Calculated properties

AlHf6N3(20-1) surface (#11)
functional: r2SCAN
vacuum work function: 4.2 eV

BaGa2Se4 (#66)
functional: G0W0 with spin-orbit coupling
calculated electronic band gap: 3.3 eV

Ir2Pd (#164)
functional: r²SCAN, from the Fermi surface
average unscreened plasma frequency: 7.84 eV

ZrRhCu (Pnma), (101) surface
functional: r2SCAN
vacuum work function: 4.3 eV

Y2ZnAl3 (Fmmm)
functional: r2SCAN
ρ_calc: 4.30 g/cm3
ΔE vs. competing phases: 14 meV/atom
cohesive energy: 3.95 eV atom⁻¹
Fermi-level density of states: 0.44 per eV per atom

Mg2CdS3 (#43)
functional: HSE06
calculated electronic band gap: 3.6 eV

Sc5Sb4S (#139)
functional: r2SCAN
ρ_calc: 5.15 g/cm3
ΔE vs. competing phases: 52 meV/atom
cohesive energy: 4.60 eV atom⁻¹
Fermi-level density of states: 0.26 per eV per atom

PbTi2SnO6 (#38)
functional: r²SCAN+U
modulus of rigidity (G): 45 GPa
Young's modulus E: 111 GPa

ordered Cu2Hg0.125Zn0.875SiS4 (#8)
functional: r²SCANh
magnetization M: 0.0 μB per atom

AgCu7P8N16 (#82)
functional: B3LYP
mean atomic volume: 10 Å3/atom

MgGa2Te2S2 (#166)
functional: derived from HSE06+D3, and from the study of doping limits (r²SCAN+rVV10, against HSE06's band edges)
energy span from the hole-doping limit to the electron-doping limit: 1.73 eV

DyTl (#221)
functional: r2SCAN
mean atomic volume: 27 Å3/atom
measured: volume = 26.22 Å³/atom (diffraction)

L12 Pt3In (Pm-3m), (110) surface
functional: r2SCAN
vacuum work function: 4.7 eV

zircon-type LuVO4(100) surface
functional: the study of adsorption in HSE06+D4 (starting from r²SCAN's structures)
OH adsorption energy (HSE06+D4): 2.25 eV

FeAl2 (#8), no spin
functional: r2SCAN
formation energy from the elements: -0.2 eV atom⁻¹
measured: FeAl2 (P-1): formation enthalpy = -81.59 kJ/mol (298 K)

Y4In2O (#11)
functional: r2SCAN
mean atomic volume: 26 Å3/atom

orthorhombic antiperovskite Ca3SiO (#62)
functional: HSE06
formation energy from the elements: -1.5 eV atom⁻¹

K2CuCl5 (#107)
functional: r²SCAN+rVV10
modulus of rigidity (G): 6 GPa
Young's modulus E: 16 GPa

Zr2TiN (Immm)
functional: RPBE
Ead of H using RPBE: -1.01 eV
OH adsorption energy (RPBE): -2.199 eV
DFT-RPBE adsorption energy of atomic hydrogen minus that of OH: 1.19 eV

Ca2BN (#63)
functional: r2SCAN
formation energy from the elements: -0.5 eV atom⁻¹

Lu2CSe (#166)
functional: r2SCAN
formation energy from the elements: -1.4 eV atom⁻¹

ordered Hg0.8Cd0.2Se0.8S0.2 (#119)
functional: r²SCAN+rVV10
ρ_calc: 7.44 g/cm3
ΔE vs. competing phases: 42 meV/atom
cohesive energy: 2.14 eV atom⁻¹
Fermi-level density of states: 0.00 per eV per atom

Fe2TiO5 (#2), elements: metals
functional: r2SCAN
lowest formation energy of an AB + BA antisite defect pair: -0.26 eV

LuGa(BO3)2 (#148)
functional: r2SCAN
B0: 186 GPa